We ran MACE-MPA-0 (machine-learned potential) on WSeO6 (Fm-3m) and found that its shear modulus (VRH average) is 114.2 GPa, its VRH Young's modulus is 281.6 GPa, its maximum phonon frequency at Γ (simulation cell) is 882.1 cm-1, its VRH Poisson's ratio is 0.233, its isotropic aggregate V$_{P}$ is 7.523 km/s and its polycrystalline shear wave velocity is 4.441 km/s.
In experiments on BP (F-43m), the shear modulus is 157 GPa (polycrystal, derived from nanoindentation modulus and X-ray bulk modulus), the Young's modulus is 324 GPa, the C11 is 315 GPa (zincblende), the C12 is 100 GPa (zincblende, 298 K, Brillouin scattering), the C44 is 160 GPa (zincblende, 298 K, Brillouin scattering) and the Poisson's ratio is 0.19. When zinc-blende BP is calculated with PET-MAD-S 1.6 (machine-learned potential), the shear modulus (VRH average) is 155.8 GPa, the VRH Young's modulus is 357.3 GPa, the elastic constant C$_{11}$ is 332.1 GPa, the elastic constant C$_{12}$ is 86.95 GPa, the elastic constant C$_{44}$ is 182.9 GPa and the VRH Poisson's ratio is 0.147.
When YGaO$_{3}$ (C2/m) is calculated with MACE-MPA-0 (machine-learned potential), the shear modulus (VRH average) is 52.65 GPa, the VRH Young's modulus is 138.6 GPa, the VRH Poisson's ratio is 0.316, the isotropic aggregate V$_{P}$ is 6.306 km/s, the polycrystalline shear wave velocity is 3.268 km/s and the Θ$_{D}$ (elastic) is 452.7 K.
When Li$_{2}$PbSn (P4/mmm) is calculated with MACE-MPA-0 (machine-learned potential), the shear modulus (VRH average) is 14.13 GPa, the VRH Young's modulus is 36.74 GPa, the elastic constant C$_{11}$ is 55.67 GPa, the elastic constant C$_{12}$ is 13.50 GPa, the elastic constant C$_{13}$ is 25.46 GPa and the elastic constant C$_{33}$ is 36.39 GPa.
When Na2TaNbO6 (R3) is calculated with MACE-MPA-0 (machine-learned potential), the shear modulus (VRH average) is 57.58 GPa, the VRH Young's modulus is 147.2 GPa, the elastic constant C$_{11}$ is 208.3 GPa, the elastic constant C$_{12}$ is 68.72 GPa, the elastic constant C$_{13}$ is 64.09 GPa and the elastic constant C$_{33}$ is 186.7 GPa.
We ran PET-OMat-S (machine-learned potential) on HfTaSi (Pnma) and found that its shear modulus (VRH average) is 87.76 GPa, its VRH Young's modulus is 224.4 GPa, its VRH Poisson's ratio is 0.279, its isotropic aggregate V$_{P}$ is 4.860 km/s, its polycrystalline shear wave velocity is 2.693 km/s and its Θ$_{D}$ (elastic) is 342.5 K.
As measured, Si (Fd-3m) has a shear modulus of 66.7 GPa (298 K, Voigt-Reuss-Hill average), a Young's modulus of 160 GPa (roughly), a C11 of 166 GPa (diamond, ultrasonic wave propagation), a C12 of 64 GPa (cubic, single crystal, 298 K) and a C44 of 79.6 GPa (diamond, single crystal, pure). We ran revPBE on diamond cubic Si (Fd-3m) and found that its shear modulus (VRH average) is 61.92 GPa, its VRH Young's modulus is 149.8 GPa, its elastic constant C$_{11}$ is 149.8 GPa, its elastic constant C$_{12}$ is 53.82 GPa and its elastic constant C$_{44}$ is 73.42 GPa.
We ran PBE+D3(BJ) on Sb$_{2}$S$_{3}$ (R-3m) and found that its shear modulus (VRH average) is 25.52 GPa, its VRH Young's modulus is 62.75 GPa, its elastic constant C$_{11}$ is 101.4 GPa, its elastic constant C$_{12}$ is 28.48 GPa and its elastic constant C$_{13}$ is 20.65 GPa.
We ran SevenNet-0 (machine-learned potential) on RuCoAl2 (P4/mmm) and found that its shear modulus (VRH average) is 55.81 GPa, its VRH Young's modulus is 152.8 GPa, its elastic constant C$_{11}$ is 253.2 GPa, its elastic constant C$_{12}$ is 169.6 GPa, its elastic constant C$_{13}$ is 168.2 GPa and its elastic constant C$_{33}$ is 232.1 GPa.
Measurements on ScAlO3 (perovskite, Pnma) find a shear modulus of 140 GPa (isotropic aggregate). When ScAlO$_{3}$ (R3) (R3 ordering, 71% unlike pairs) is calculated with rigid-ion Morse (force field), the shear modulus (VRH average) is 104.2 GPa, the VRH Young's modulus is 270.8 GPa, the maximum phonon frequency at Γ (simulation cell) is 859.0 cm-1 and the ΔE relative to the R3c configuration is 22.82 meV atom⁻¹.
We ran MACE-MPA-0 (machine-learned potential) on ordered Hf$_{0.5}$Zr$_{0.5}$N (P4/nmm) and found that its shear modulus (VRH average) is 127.5 GPa, its VRH Young's modulus is 329.4 GPa, its elastic constant C$_{11}$ is 426.9 GPa, its elastic constant C$_{12}$ is 215.9 GPa, its elastic constant C$_{13}$ is 149.0 GPa and its elastic constant C$_{33}$ is 492.1 GPa.
We ran PET-OMat-S (machine-learned potential) on PdRuSi (P-62m) and found that its shear modulus (VRH average) is 53.18 GPa, its VRH Young's modulus is 146.6 GPa, its elastic constant C$_{11}$ is 258.9 GPa, its elastic constant C$_{12}$ is 196.9 GPa, its elastic constant C$_{13}$ is 172.9 GPa and its elastic constant C$_{33}$ is 220.8 GPa.
Measurements on CaO (Fm-3m) find a shear modulus of 80.59 GPa (300 K), a Young's modulus of 181 GPa (polycrystal, 273 K), a C11 of 224 GPa (lime, single crystal, 298 K), a C12 of 62 GPa (200 K) and a C44 of 81 GPa (NaCl type, single crystal, 298 K). When rock-salt CaO (Fm-3m) is calculated with DFT-PBE, the shear modulus (VRH average) is 74.18 GPa, the VRH Young's modulus is 180.3 GPa, the elastic constant C$_{11}$ is 203.0 GPa, the elastic constant C$_{12}$ is 56.98 GPa and the elastic constant C$_{44}$ is 74.97 GPa.
When ordered Sn$_{0.8}$Ge$_{0.2}$Se$_{2}$ (P-3m1) is calculated with MACE-MPA-0+D3(BJ) (machine-learned potential), the shear modulus (VRH average) is 15.13 GPa, the VRH Young's modulus is 38.23 GPa, the elastic constant C$_{11}$ is 89.65 GPa, the elastic constant C$_{12}$ is 30.28 GPa, the elastic constant C$_{13}$ is 10.55 GPa and the elastic constant C$_{33}$ is 22.40 GPa.
We ran PET-MAD-S 1.6 (machine-learned potential) on NbMo3As4 (Pm) and found that its shear modulus (VRH average) is 75.13 GPa and its VRH Young's modulus is 192.4 GPa.
When Sn3STe2 (P-3m1) is calculated with PET-OMAD-S (machine-learned potential), the shear modulus (VRH average) is 23.12 GPa, the VRH Young's modulus is 59.91 GPa, the elastic constant C$_{11}$ is 79.82 GPa, the elastic constant C$_{12}$ is 28.12 GPa, the elastic constant C$_{13}$ is 41.14 GPa and the elastic constant C$_{33}$ is 60.39 GPa.